Computed values

SrVP2 [Cmce] / vdW-DF-cx / formation energy from the elements -0.7 eV per atom
VMn2RbO7 [P2/c] / PBE+U / formation energy from the elements -1.8 eV per atom
InGa5P4As2 [Cm] / DFT (PBE) (remark: doubtful: it includes the strain energy of another functional's geometry) / formation energy from the elements -0.3 eV per atom
PtCoMn2 [P4/mmm] / DFT (PBEsol) / formation energy from the elements -0.1 eV per atom
Ag2Li2SeTe [P4mm] / PET-MAD-S 1.6 (machine-learned potential) / formation energy from the elements -0.7 eV per atom
ZnSn2MgO4 [I4mm] / DFT (PBEsol) (remark: doubtful: it includes the strain energy of another functional's geometry) / formation energy from the elements -1.5 eV per atom
Ti2LaNaO6 [P4/mmm] / MS2 (remark: doubtful: it includes the strain energy of another functional's geometry) / formation energy from the elements -3.1 eV per atom
CuBa2HgO4 [P4/mmm] / RPBE (remark: doubtful: it includes the strain energy of another functional's geometry) / formation energy from the elements -1.6 eV per atom
Pb7Se6Te [C2/m] / DFT-LDA (remark: doubtful: it includes the strain energy of another functional's geometry) / formation energy from the elements -0.5 eV per atom
PdCoSi4 [R-3m] / PET-OMat-S (machine-learned potential) / formation energy from the elements -0.3 eV per atom
Cu2Na2SeTe [P4mm] / r²SCAN+rVV10 / formation energy from the elements -0.6 eV per atom
Ni3Ga2Sn2 [Cm] / SevenNet-l3i5 (machine-learned potential) / formation energy from the elements -0.3 eV per atom
Ge2SiN4 [Pm] / PET-OMat-S (machine-learned potential) / formation energy from the elements -0.4 eV per atom
H2TaBiS6 [R3] / PBE+D3(BJ) / formation energy from the elements -0.2 eV per atom
SnSi3CGe3 [Cm] / PET-MAD-S 1.6 (machine-learned potential) / formation energy from the elements 0.2 eV per atom
Ba2Sb [Pnma] / revPBE+D3(BJ) (remark: doubtful: it includes the strain energy of another functional's geometry) / formation energy from the elements -0.8 eV per atom
Mo3N2 [R3m] / PET-OMat-S (machine-learned potential) / formation energy from the elements -0.2 eV per atom
Ba3HfZr2O9 [P4/mmm] / vdW-DF (remark: doubtful: it includes the strain energy of another functional's geometry) / formation energy from the elements -3.6 eV per atom
Mn4Co3CaO12 [Im-3] / PBE+U / formation energy from the elements -1.8 eV per atom
Zn5S2Se2Te [I-4m2] / PBE+D3(BJ) / formation energy from the elements -0.7 eV per atom
AlInAsSb [R3m] / r2SCAN meta-GGA (remark: doubtful: it includes the strain energy of another functional's geometry) / formation energy from the elements -0.3 eV per atom
Zr4Mo2BN [P-3m1] / DFT-LDA (remark: doubtful: it includes the strain energy of another functional's geometry) / formation energy from the elements -0.4 eV per atom
Sb2Se3 [C2/m] / PBE+D3(BJ) / formation energy from the elements -0.2 eV per atom; vs expt.: Sb2Se3 (Pnma): formation enthalpy -128.7 kJ/mol, or -0.2668 eV/atom (298.15 K, weighted average of two determinations, calorimetry)
Cr2WB3 [Amm2] / PBE+rVV10L (remark: doubtful: it includes the strain energy of another functional's geometry) / formation energy from the elements -0.5 eV per atom
TiHf5N6 [P-3m1] / SevenNet-l3i5 (machine-learned potential) / formation energy from the elements -1.8 eV per atom
Fe2Cr2C [P4/mmm] / rev-vdW-DF2 (remark: doubtful: it includes the strain energy of another functional's geometry) / formation energy from the elements 0.1 eV per atom
LiNbO3 [Cmcm] / DFT (PBE) / formation energy from the elements -2.5 eV per atom; vs expt.: LiNbO3 (rhombohedral, R3c): formation enthalpy -1342 kJ/mol (powder, 298 K, oxide melt solution calorimetry with thermochemical cycle)
RuEu2Si3 [P6/mmm] / PBE+U / formation energy from the elements -0.4 eV per atom
CdGeS2 [I4/mcm] / PET-MAD-S 1.6 (machine-learned potential) (remark: doubtful: it relaxed to a cell whose proportions differ from the given one's by over 8%) / formation energy from the elements -0.2 eV per atom
W3VS2Se6 [Pm] / PBE+D3(BJ) / formation energy from the elements -0.7 eV per atom
WTaO4 [I4_1md] / r2SCAN meta-GGA (remark: doubtful: it includes the strain energy of another functional's geometry) / formation energy from the elements -2.5 eV per atom
MoSiC2 [P3m1], P3m1 order with 12% unlike pairs / DFT (PBE) / formation energy from the elements 0.1 eV per atom